Computed values

Crystal  Symmetry  System  Theory  V/N [Å³ per atom]  experiment
BePbSTe  R3m  -  rev-vdW-DF2  23.1  -
beta-tin Ge  I41/amd  -  vdW-DF  21.8  Ge (Fd-3m): volume 22.63 Å³/atom (diffraction)
Y2Ga3N5  I4/mmm  -  DFT (r2SCAN)  12.0  -
WIrCoNi  Pmmm  -  DFT (PBE)  12.9  -
wurtzite BN  -  biaxially strained by +1% in the (11-20) plane  DFT (PBEsol)  6.0  unstrained BN (F-43m): volume 5.91 Å³/atom (diffraction)
In2AlGaSSe3  P3m1  +1.6% uniaxial strain along [1-100]  PET-MAD-S 1.6+D3(BJ) (machine-learned potential)  26.3  -
zinc-blende ZnTe  -  -  DFT (PBE)  29.5  volume 28.08 Å³/atom (diffraction)
HfVO4  R-3m  -  DFT (PBEsol)  9.6  -